DFT results

Calculations on MgZnO2 [I41/amd] (-0.75% biaxial strain in the (001) plane) with GW (G₀W₀@r2SCAN) yield a computed band gap Eg of 4.15 eV. Experiment gives MgZnO2 (alloy, P63mc) a band gap of 4.5 eV (film).

Calculations on tetragonal AgIr7 [P4/mmm] (biaxially strained by -1% in the (110) plane) with HSE12s+SOC yield a computed band gap Eg of 0.00 eV.

With HSEsol, we obtain for tetragonal AgGa2NaTe4 [I-4] a computed band gap Eg of 1.63 eV.

Calculations on cubic Ag5Mg [F-43m] with HISS yield a computed band gap Eg of 0.00 eV.